Calculated properties

Mg4Te3O (P-43m, #215) by r²SCAN (remark: without LO-TO splitting) -> top optical phonon 387 cm⁻¹
CuCeOS (P4/nmm, #129) by MACE-MPA-0 (machine-learned potential) (remark: without LO-TO splitting) -> top optical phonon 381 cm⁻¹
CuLaS2 (P3m1, #156), +2.25% [0001]/[1-100] shear strain by optB88-vdW (remark: without LO-TO splitting) -> top optical phonon 315 cm⁻¹
WNi3In2 (P4/mmm) by PBEsol (remark: without LO-TO splitting) -> top optical phonon 224 cm⁻¹
Mg2Cd3Te5 (I-4m2), +0.8% uniaxial strain along [100] by PBEsol (remark: without LO-TO splitting) -> top optical phonon 273 cm⁻¹
black P (Cmce), -1.5% uniaxial strain along [100] by LDA (remark: without LO-TO splitting) -> top optical phonon 475 cm⁻¹ [lab value: unstrained P (orthorhombic A17 black phosphorus, Cmce): highest zone-centre phonon 467 cm⁻¹ (Raman)]
Pb6SiO8 (F-43m, #216) by MACE-MPA-0 (machine-learned potential) (remark: without LO-TO splitting) -> top optical phonon 790 cm⁻¹
FeMnNi (I4mm), on the lattice of FePdNi by PBEsol (remark: without LO-TO splitting) -> top optical phonon 251 cm⁻¹